Calculated properties

Crystal; Space group; System; Theory; Remark; Result; expt.
AlScYN3; P3m1; biaxially strained by +1.5% in the (0001) plane; r2SCAN; -; "elastic strain energy 7.049 meV/atom; mean in-plane stress σ∥ (positive = tensile) 6.710 GPa"; -
Ba2PSbO6; Fm-3m; -; PBE+D3; -; calculated bandgap 1.8 eV; -
HfGeO4; Cmmm; +2% biaxial strain in the (001) plane; LAK; -; volume 11 Å3/atom; unstrained HfGeO4 (I41/a): volume = 10.34 Å³/atom (diffraction)
TiSnO3; Amm2; at a pressure of 10 GPa; PBEsol; -; volume strain εV -6.949 %; -
In3ScAl2N6; Cm; -; PBE; -; conduction-band effective mass 0.18 m0; -
LiLaVAs2; Pmmm; -; PBEsol; -; magnetic moment 0.4 μ_B/atom; -
TiVO4; I-4m2; +2.25% biaxial strain in the (110) plane; PBE; -; "density of states within about 0.2 eV of the Fermi energy 0.523 states/eV per atom; spin polarisation of the electronic states near the Fermi level 96.65 %; largest local spin magnetic moment μ_spin 0.971 μB"; -
MnFe2Si; Fm-3m; +2% uniaxial strain along [111]; LDA; -; "density of states within about 0.2 eV of the Fermi energy 0.979 states/eV per atom; avg. Fermi velocity vF 1.373 10⁵ m/s; spin polarisation of the electronic states near the Fermi level 97.51 %; largest local spin magnetic moment μ_spin 2.764 μB"; -
RuTiSr2O6; I4/m; biaxially strained by +1.2% in the (001) plane; SevenNet-0 (machine-learned potential); -; volume 13 Å3/atom; -
GaInSe2; -; freestanding sheet, biaxial in-plane strain ε = +2.25%; r2SCAN; -; "average nearest-neighbor distance ⟨dNN⟩ 2.584 Å; separation of the outermost nuclei along the surface normal 4.987 Å; minimum first-shell distance around Ga 2.537 Å; longest Ga bond length in the first coordination shell 2.625 Å"; -
Si2P2O; Cmc2_1; -; SevenNet-0+D3(BJ) (machine-learned potential); -; lowest zone-center optical phonon frequency (negative if imaginary) 87.32 cm^-1; -
In3P2Sb; P3m1; -; PBE+D4; -; volume 29 Å3/atom; -
Pb4S3Se; R-3m; -1% biaxial strain in the (0001) plane; optB88-vdW; -; "elastic strain energy 1.413 meV/atom; mean in-plane stress σ∥ (positive = tensile) -0.802 GPa"; -
ZnMg4O5; R-3m; biaxially strained by -3% in the (10-10) plane; PBE; -; "hole effective mass (harmonic mean over directions) 1.311 m0; elastic strain energy 19.90 meV/atom; mean in-plane stress σ∥ (positive = tensile) -11.53 GPa"; -
ScNi; Pm-3m; biaxially strained by -3% in the (001) plane; r2SCAN; -; "theoretical density 5.690 g/cm³; average nearest-neighbor distance ⟨dNN⟩ 2.700 Å; minimum first-shell distance around Sc 2.700 Å; longest Sc bond length in the first coordination shell 2.700 Å; out-of-plane strain normal to (001) 2.791 %"; -
InSc3N4; Pm-3m; biaxially strained by -2.4% in the (001) plane; CHGNet 0.3.0+D3(BJ) (machine-learned potential); -; "elastic strain energy 11.83 meV/atom; mean in-plane stress σ∥ (positive = tensile) -7.742 GPa"; -
TiZrSr2O6; Pmm2; -; r2SCAN; -; calculated bandgap 3.0 eV; -
tetragonal ZrOS; P4/nmm; -; PET-OMat-S (machine-learned potential); -; lowest zone-center optical phonon frequency (negative if imaginary) 152.7 cm^-1; -
CdZnS2; P3m1; at 6 GPa; r2SCAN+SOC; -; volume 21 Å3/atom; -
Zn3CdO4; Pm; +2% strain along [010], no Poisson relaxation; PBEsol; -; "elastic strain energy 2.528 meV/atom; stress along the uniaxial loading direction (positive for tension) 3.370 GPa"; -
Pb16Al12Gd; I-43m; -; PBE+U; -; formation energy per atom 0.1 eV per atom; -
MnSe; P63/mmc; -; PBEsol; doubtful; c-axis lattice parameter 6.035 Å; a = 3.87, c = 6.3 Å (NiAs type, powder, 4.2 K, neutron diffraction)
HgCd2F6; P-3m1; biaxially strained by -3% in the (0001) plane; r2SCAN; -; "hole effective mass (harmonic mean over directions) 2.742 m0; elastic strain energy 8.720 meV/atom; mean in-plane stress σ∥ (positive = tensile) -3.306 GPa"; -
InS (indium monosulfide); Pm-3m; -; PBE; -; volume 21 Å3/atom; InS (Pnnm): volume = 23.29 Å³/atom (diffraction)